r2SCAN+rVV10 gives Na2Nb4O11 (space group C2/m) a volume of 14.3 Å³/atom. Experiment gives Na2Nb4O11 (C2/c) a volume of 12.01 Å³/atom (diffraction). rev-vdW-DF2 gives MoReSn2S8 (space group Pmm2) (-0.5% uniaxial deformation along [001]) a volume of 20.7 Å³/atom.